NaFe3V3O12 (P1): theory against experiment

### Volume
| source | value | notes |
|---|---|---|
| r²SCAN+U | 12.8 Å³/atom | calculated |
| lab | 12.64 Å³/atom | diffraction |